| crystal | space group | case | expt. | theory | remark | result |
|---|---|---|---|---|---|---|
| CoCl<sub>2</sub> (cobalt chloride) | P-3m1, No. 164 | - | CoCl2 (rhombohedral, R-3m): ordered moment = 3.1 μB (for Co, neutron diffraction) | r2SCAN+SOC | - | largest spin moment on one atom 2.623 μB; largest orbital moment on one atom, in size 0.084 μB |
| CdMnS<sub>2</sub> | P-4m2, No. 115 | - | - | PBEsol+SOC | not the ground state | largest spin moment on one atom 4.323 μB; largest orbital moment on one atom, in size 0.004 μB |
| monoclinic AlCl6Mn | C2/m | - | - | r2SCAN+rVV10 | - | largest spin moment on one atom 3.807 μB |
| MgMnSe2 | P-4m2 | at 6 GPa | - | LMBJ | - | largest spin moment on one atom 4.197 μB |
| BaIrK<sub>2</sub>O<sub>4</sub> | I-4m2, No. 119 | biaxially strained by +2% in the (001) plane, cell otherwise fixed | - | M06-SX | - | largest spin moment on one atom 1.846 μB |
| Cl<sub>4</sub>MoOTl | C2, No. 5 | +1% [001] uniaxial strain | - | r2SCAN+rVV10 | - | largest spin moment on one atom 0.837 μB; energy relative to the unstrained cell 0.190 meV/atom; uniaxial stress, positive in tension 0.314 GPa |
| BaOsSbO6 | P312 | - | - | MS-B86bl | - | largest spin moment on one atom 2.061 μB; median energy of the optical transitions 7.118 eV |
| EuAgTeF | P4/nmm | +3% uniaxial strain along [110] | - | DFT (r2SCAN) | - | largest spin moment on one atom 6.587 μB; energy relative to the unstrained cell 2.918 meV/atom; uniaxial stress, positive in tension 1.456 GPa |
| CePt2Al2 | P4/nmm | - | - | r2SCAN+SOC | - | largest spin moment on one atom 0.826 μB; largest orbital moment on one atom, in size 0.226 μB |
| Ca<sub>3</sub>MnNiO<sub>6</sub> | R-3c, No. 167 | - | ordered moment = 2.2 μB (for Mn, neutron powder diffraction) | hybrid DFT (HSE06) | not the ground state | largest spin moment on one atom 2.903 μB |
| MnNiO<sub>8</sub>S<sub>2</sub> | P-3m1, No. 164 | - | - | mTASK | - | largest spin moment on one atom 4.752 μB |
| Cl<sub>2</sub>CrFIn | P4/mmm, No. 123 | magnetic configuration: parallel | - | hybrid DFT (HSE06) | - | largest spin moment on one atom 3.097 μB |